DFT results

intermetallic Zn3Al4 [#12] by DFT (r2SCAN) → worst-axis ρ0λ 8.24 ×10⁻¹⁶ Ω m²
C13H9BrN4 [#9] by r2SCAN+rVV10 → computed minimum direct band gap 3.04 eV
intermetallic EuPtCd [#62] by DFT (r2SCAN) → rigidity modulus 28.1 GPa, Young's modulus E 75.0 GPa, Poisson coefficient 0.34, calculated density 11 g/cm^3, inverse volume compressibility 76.2 GPa, elastic anisotropy index Aᵁ 0.45
La3 O1 S2 [#164] by DFT (r2SCAN) → real part ε1 of the complex permittivity for 633 nm light -4.6, absorptive part ε2 of the complex permittivity for 633 nm light 2.6
tin tantalum telluride SnTaTe2 [#194] by r2SCAN+rVV10 → Fermi-level DOS including spin-orbit effects 0.39 per eV per atom
potassium chromium tin chloride KCrSn2Cl8 [#2] by r2SCAN+U+rVV10 → effective density of states in the valence band at room temperature 2.8e+20 per cm³, VB1–VB2 splitting in the spin channel of the VBM 0.18 eV, magnitude of the VBM offset between spin channels 0.00 eV
niobium nickel boride NbNiB [#12] by DFT (r2SCAN) → Nb 4d partial density of states at the Fermi level per eV per Nb atom 0.49, Ni 3d partial density of states at the Fermi level per eV per Ni atom 0.51, B 2p partial density of states at the Fermi level per eV per B atom 0.13
K2 Mg2 O6 Po1 [#12] by DFT (r2SCAN) → V/N 14.5 Å^3/atom
Am1 Cl1 O1 [#129] by DFT (r2SCAN) → V/N 18.2 Å^3/atom [observed: volume 18.08 Å³/atom (diffraction)]
rubidium silver copper fluoride Rb2AgCuF6 [#225] by r2SCAN shifted to the HSE06 gap → RI (long-wavelength limit) 2.50, optical dielectric constant 6.24, refractive index at 589 nm 2.45, direct absorption onset at α = 1 μm⁻¹ 1.73 eV, computed offset of the absorption onset above the band gap 0.36 eV, direct absorption onset at α = 10 μm⁻¹ 1.81 eV
intermetallic NiPd6Zn2 [#69] by DFT (r2SCAN) → logarithmic derivative of the magnetic moment with respect to volume 0.56, inverse volume compressibility 168 GPa
LaMgZn2Al [I-4m2] by DFT (r2SCAN) → Zn–Zn nearest-neighbor distance 2.48 angstrom, nearest-neighbour Mg–Zn distance 2.67 angstrom, nearest-neighbour Zn–Al distance 2.67 angstrom, nearest-neighbour La–Zn distance 3.33 angstrom